Computed values

[r2SCAN] Al₂Fe₄MoTa (P4/mmm): average volume per atom = 13 A^3/atom
[r2SCAN] Y₂Ge (Amm2): average volume per atom = 27 A^3/atom
[r²SCAN+rVV10] Ag₃LuBr₆ (R3̄m): average volume per atom = 33 A^3/atom
[r2SCAN] Mn₃BiO₆ (P1̄): average volume per atom = 12 A^3/atom
[r2SCAN] Y₇Ge (C2/m): average volume per atom = 31 A^3/atom
[r2SCAN] VLa₆N (Cmcm): average volume per atom = 32 A^3/atom
[r²SCAN+rVV10] MoAl₂Te₄ (R3̄): average volume per atom = 31 A^3/atom
[r²SCAN+rVV10] CO₂ (R3̄m): average volume per atom = 14 A^3/atom; vs measured: CO2 (Pa-3): volume = 14.82 Å³/atom (150 K, diffraction)
[r2SCAN] Na3MoN3 (Cc): average volume per atom = 15 A^3/atom
[r²SCAN+rVV10] Au3F8 (P21/c): average volume per atom = 14 A^3/atom; vs measured: volume = 14.71 Å³/atom (diffraction)
[r²SCAN+rVV10] InScN₂ (P3̄m1): average volume per atom = 12 A^3/atom
[r2SCAN] SnCaGe₆Se₈ (Immm): average volume per atom = 23 A^3/atom
[r2SCAN] InN (F4̄3m): average volume per atom = 16 A^3/atom; vs measured: InN (P63mc): volume = 15.39 Å³/atom (diffraction)
[r2SCAN] Cu₅LaSi (Cmcm): average volume per atom = 15 A^3/atom
[r²SCAN+U] MnGeBO₅ (P1̄): average volume per atom = 9 A^3/atom
[r²SCANh] Dy₃SbO₃ (C2/m): average volume per atom = 18 A^3/atom
[r2SCAN] NiSc₂Ca (Cmcm): average volume per atom = 24 A^3/atom
[r2SCAN] Co₁₂Mn₂P₇ (R3̄): average volume per atom = 11 A^3/atom
[r²SCAN+rVV10] PtY₂P₂S (Pm): average volume per atom = 20 A^3/atom
[r²SCAN+rVV10] ZrN₂O₅ (P1̄): average volume per atom = 13 A^3/atom
[r2SCAN] CaGeP (P2₁/m): average volume per atom = 25 A^3/atom
[r²SCAN+rVV10] AlY₃Sb₄ (Pnma): average volume per atom = 29 A^3/atom
[r2SCAN] Ba2SnGeO6 (P63/mmc): average volume per atom = 13 A^3/atom
[r2SCAN] TiHfAg₂O₅ (P1): average volume per atom = 13 A^3/atom
[r²SCANh] Cr2V2O2(BO4)(PO4) (C2): average volume per atom = 10 A^3/atom
[r²SCAN+rVV10] ScGaHfO5 (P2/m): average volume per atom = 13 A^3/atom
[r2SCAN] Ca₃O₁₂Se₃ (P1): average volume per atom = 15 A^3/atom
[r²SCAN+rVV10] CdCuSi₃As₅ (P2₁): average volume per atom = 22 A^3/atom
[r2SCAN] TaSn₂Tl₂O₅ (Pc): average volume per atom = 18 A^3/atom
[r2SCAN] Fe₅Si₂B (I4/mcm): average volume per atom = 10 A^3/atom
[r2SCAN] Al3OF7 (Cmcm): average volume per atom = 10 A^3/atom
[r²SCAN+rVV10] TiCuBiO₄ (Pca2₁): average volume per atom = 13 A^3/atom